First-principles data

| compound | space group | system | experiment | functional | remark | result |
|---|---|---|---|---|---|---|
| Na3CdF6 (sodium cadmium fluoride) | R3 | - | - | GGA-PBEsol | - | elastic tensor component C44 17.64 GPa; Poisson's ratio (Voigt–Reuss–Hill average) 0.336; isotropic aggregate V_P 4.205 km/s; transverse wave speed c_T in a polycrystalline solid 2.091 km/s; elastic Debye temperature θ_D 288.2 K |
| AlB2P3 | P3m1 | +1.5% uniaxial strain along [0001], other dimensions held | - | r²SCAN | - | computed smallest direct gap 1.745 eV |
| Na2GeTeO6 | R-3 | same cell size and shape as Na2TiTeO6 | - | MACE-MPA-0 (machine-learned potential) | - | lowest optical phonon frequency at Γ (imaginary shown as negative) 32.17 cm⁻¹ |
| KAuO2 (potassium gold oxide) | Cmcm | - | - | r²SCAN | without LO-TO splitting | top zone-centre optical mode 609 cm⁻¹ |
| Cd2Hg2SeTe3 | P3m1 | - | - | SCAN0 | - | computed smallest direct gap 1.020 eV |
| Pt2Ag3 | Immm | - | - | GGA-PBEsol | - | formation enthalpy 0.04 eV per atom |
| intermetallic Ir2MnGa | P4/mmm | - | - | mBEEF | - | electronic density of states near the Fermi level (within about 0.2 eV) 0.546 states/eV per atom; avg. Fermi velocity v_F 3.550 10⁵ m/s; degree of spin polarisation around E_F 81.51 %; maximum local spin moment 3.819 μB |
| Lu3BiSb2O6 | C2/m | - | - | r²SCAN | - | ρ_calc 8.726 g/cm³; mean NN distance 2.249 Å; unit cell dimension c 7.036 Å; angle between the a and c axes of the conventional cell 106.0 deg; avg. distance from Bi to its 2 NNs 2.355 Å; avg. distance from Sb to its 2 NNs 2.302 Å |
| HfSe2BrCl | P1 | - | - | HLE17 | doubtful | harmonic average of the effective mass of holes over crystal directions 2.441 mₑ |
| Sr2Ni2GaGe (strontium nickel gallium germanide) | P4mm | - | - | GGA-PBEsol | - | lowest optical phonon frequency at Γ (imaginary shown as negative) 38.75 cm⁻¹ |
| TeO3 | R-3c | - | band gap = 3.1 eV (reanalysis of a published diffuse reflectance spectrum) | HSE12 | - | computed energy gap 3.61 eV |
| SrCu2Ge | R-3m | - | - | SCAN | - | computed energy gap 0.00 eV |
| Na2MnSnSTe3 | Cm | - | - | GGA-PBEsol | - | computed energy gap 0.00 eV |
| intermetallic CoPd3 | I4/mmm | - | CoPd3 (alloy, Fm-3m): saturation moment per atom = 0.85 μB (magnetic induction) | r²SCAN | - | magnetic moment 0.73 μB/atom |
| intermetallic AuCuGaAl | Cmme | - | - | PET-OMat-S (machine-learned potential) | - | Hill shear modulus 19.89 GPa; Young's modulus (Voigt–Reuss–Hill average) 55.34 GPa; Poisson's ratio (Voigt–Reuss–Hill average) 0.391; isotropic aggregate V_P 3.487 km/s; transverse wave speed c_T in a polycrystalline solid 1.475 km/s; elastic Debye temperature θ_D 196.1 K |
| HfZrRe4 | F-43m | - | - | HSE | - | electronic density of states near the Fermi level (within about 0.2 eV) 0.826 states/eV per atom |
| Ca3GeO5 | P-43m | - | - | SevenNet-l3i5 (machine-learned potential) | without LO-TO splitting | top zone-centre optical mode 734 cm⁻¹ |
| Ti3MoCuNi | I4/mmm | - | - | PET-OMat-S (machine-learned potential) | - | formation enthalpy -0.21 eV per atom |
| LiTlZrF6 (lithium thallium zirconium fluoride) | P312 | biaxially strained by -3% in the (0001) plane | - | GGA-PBEsol | - | mean atomic volume 16.5 A^3/atom |
| In3AlP2Sb2 | Pmm2 | - | - | PET-MAD-S 1.6 (machine-learned potential) | - | incompressibility 55 GPa |
| SnHf3O8 (tin hafnium oxide) | Immm | - | - | HSE06+BSE | - | refractive index n at 589 nm with electron-hole interaction 2.054 |
| Cd3HgS2Te2 | P3m1 | - | - | PET-OMat-S (machine-learned potential) | - | formation enthalpy -0.42 eV per atom |
| TaNiCo | P63/mmc | on the lattice of TaIrCo | - | WC | - | electronic density of states near the Fermi level (within about 0.2 eV) 0.934 states/eV per atom; maximum local spin moment 0.000 μB |
| K2CdSiSe4 | I-4 | - | - | r2SCAN+D3(BJ) | - | lowest optical phonon frequency at Γ (imaginary shown as negative) 41.89 cm⁻¹; relative permittivity ε_r (electronic contribution, averaged over directions) 4.668; zero-frequency electronic refractive index (directional average) 2.161; optical birefringence (extraordinary minus ordinary) -0.116 |
| Sc2MnAuC (scandium manganese gold carbide) | P4/mmm | - | - | r²SCAN | not the ground state | lowest optical phonon frequency at Γ (imaginary shown as negative) 73.95 cm⁻¹ |
| Sr2PtO4 (strontium platinum oxide) | Cmmm | - | - | LDA | doubtful | relative permittivity ε_r (electronic contribution, averaged over directions) 4.370; zero-frequency electronic refractive index (directional average) 2.090 |
| intermetallic MgRh2In | Fm-3m | - | - | r²SCAN | - | formation enthalpy -0.60 eV per atom |
| CaSn2S3 (calcium tin sulfide) | I4/mmm | - | - | vdW-DF3-opt2 | - | formation enthalpy -1.14 eV per atom |
| MgNb2Ir3 | P4/mmm | - | - | GGA-PBEsol | - | incompressibility 208 GPa |
| MgCd2Se3 (magnesium cadmium selenide) | P3m1 | - | - | LDA | - | mean atomic volume 26.4 A^3/atom |
| ScCuRhSi2 | F222 | - | - | PBEsol+DMFT | - | maximum long-time d-shell magnetic moment in the paramagnetic phase 0.076 μB; max. instantaneous d moment 1.124 μB; ratio of the quasiparticle effective mass to the band mass 1.036 |
| K3H2Br | P-3m1 | - | - | SevenNet-0 (machine-learned potential) | - | Hill shear modulus 9.69 GPa; Young's modulus (Voigt–Reuss–Hill average) 23.89 GPa; elastic tensor component C11 26.71 GPa; elastic tensor component C12 8.83 GPa; elastic tensor component C13 9.45 GPa; elastic tensor component C33 25.10 GPa |